DFT results

HSE06 hybrid DFT run on GdLuO3 (Pnma) finished: largest on-site spin moment = 6.865 μ_B
GGA-PBEsol run on L11 NiCu (R-3m) finished: largest on-site spin moment = 0.000 μ_B
r2SCAN meta-GGA run on GdPtBi (F-43m) (remark: doubtful) finished: largest on-site spin moment = 6.819 μ_B; vs measured: ordered moment = 7.6 μB (half-Heusler (MgAgAs type), for Gd, 0 K, neutron powder diffraction)
WC run on hexagonal GeO2, Ga_Ge, 16.7% Ga-doped (remark: doubtful: the result may owe much to the strain of another method's geometry) finished: largest on-site spin moment = 0.342 μ_B
GGA-PBEsol run on Mg3H2Cl4 (I4/mmm), neutral V_Mg (6-fold site), 36-atom simulation cell (remark: doubtful) finished: largest on-site spin moment = 0.651 μ_B
MS2 run on VAsBr (P3m1), 2D form, 1 layer thick finished: largest on-site spin moment = 1.000 μ_B
HSE06 hybrid DFT run on InMnO3 (P6_3/mmc) (remark: not the ground state) finished: largest on-site spin moment = 3.308 μ_B; vs measured: InMnO3 (hexagonal manganite, P63cm): ordered moment = 3.25 μB (for Mn, 1.5 K, neutron powder diffraction)
HSE06 hybrid DFT run on BaMn2P2 (I4/mmm) finished: largest on-site spin moment = 2.386 μ_B; vs measured: BaMn2P2 (ThCr2Si2-type tetragonal, I4/mmm): ordered moment = 4.2 μB (powder, for Mn, neutron diffraction)
r2SCAN meta-GGA run on (11-20)-oriented EuCuO2 surface (R-3m), 3.7 Å thick finished: largest on-site spin moment = 6.076 μ_B
HSE06 hybrid DFT run on CrSiTe3 (R-3), 2D form, 1 layer thick finished: largest on-site spin moment = 3.444 μ_B
LAK run on CeB2C2 (P4/mbm) finished: largest on-site spin moment = 0.947 μ_B; vs measured: ordered moment = 1.5 μB (for Ce, 4.7 K, neutron powder diffraction)
r2SCAN meta-GGA run on InGaN2 (P3m1), Hg_In, sublattice concentration 1/9 finished: largest on-site spin moment = 0.166 μ_B
GGA-PBE run on MgFeF4 (Cmmm), (100) surface, 10.0 Å film finished: largest on-site spin moment = 3.731 μ_B
GGA-PBE run on TaNbO5 (Pm), neutral H interstitial, 28-atom cell (remark: doubtful) finished: largest on-site spin moment = 0.378 μ_B
vdW-DF2 run on MoTe4Br (P-1), Cl_Te (site 3 of 4), sublattice concentration 1/16 finished: largest on-site spin moment = 0.483 μ_B
GGA-PBEsol run on (11-20)-oriented MgNiO2 surface (R-3m), 4.5 Å thick finished: largest on-site spin moment = 1.066 μ_B
GGA-PBEsol run on VSn3O8 (Immm) finished: largest on-site spin moment = 0.958 μ_B
GGA-PBE run on NaSb3F10 (P6_3), Pb_Sb, sublattice concentration 1/6 finished: largest on-site spin moment = 0.129 μ_B
GGA-PBEsol run on SnGeSi2O8 (Cmmm), Bi_Ge, sublattice concentration 1/4 finished: largest on-site spin moment = 0.204 μ_B
r2SCAN meta-GGA run on NaLaO2, (110) film, about 8 Å thick, with Sm for the outermost La finished: largest on-site spin moment = 4.906 μ_B
GGA-PBE run on zinc-blende AlAs (F-43m), neutral Al_As, 54-atom simulation cell finished: largest on-site spin moment = 0.725 μ_B
RPBE run on TiNbO4 (P-42_1m) finished: largest on-site spin moment = 0.451 μ_B
HSE03 run on Fe2AsI (P4mm) finished: largest on-site spin moment = 3.060 μ_B
GGA-PBEsol run on VCr2O6 (P42/mnm) finished: largest on-site spin moment = 2.211 μ_B
r2SCAN+rVV10 run on LaYAl2O6 (R32), Cd_Al, sublattice concentration 1/8 (remark: doubtful: the cell's symmetry or starting geometry may have kept it from a lower structure) finished: largest on-site spin moment = 0.126 μ_B
GGA-PBE run on ScFeO3 (R32) (remark: not the ground state) finished: largest on-site spin moment = 4.020 μ_B; vs measured: ScFeO3 (R3c): ordered moment = 3.71 μB (for Fe, 5 K, neutron powder diffraction)
GGA-PBE run on Na5LiF6 (P-3m1), neutral V_F (site 2 of 3), 36-atom simulation cell finished: largest on-site spin moment = 0.021 μ_B
PW91 run on Sr2MgReO6 (Fm-3m) finished: largest on-site spin moment = 0.574 μ_B
PBE+U run on MnZnCl4, 2D form finished: largest on-site spin moment = 4.620 μ_B
HSE06 hybrid DFT run on Cr2SbTe (P-6m2) finished: largest on-site spin moment = 3.672 μ_B
PBE+D2 run on CdCl2-type NiCl2 (R-3m), 2D form, 2 layers thick finished: largest on-site spin moment = 1.470 μ_B
HSE03 run on InCrFe2O4Cl4, 2D form (remark: not the ground state) finished: largest on-site spin moment = 3.975 μ_B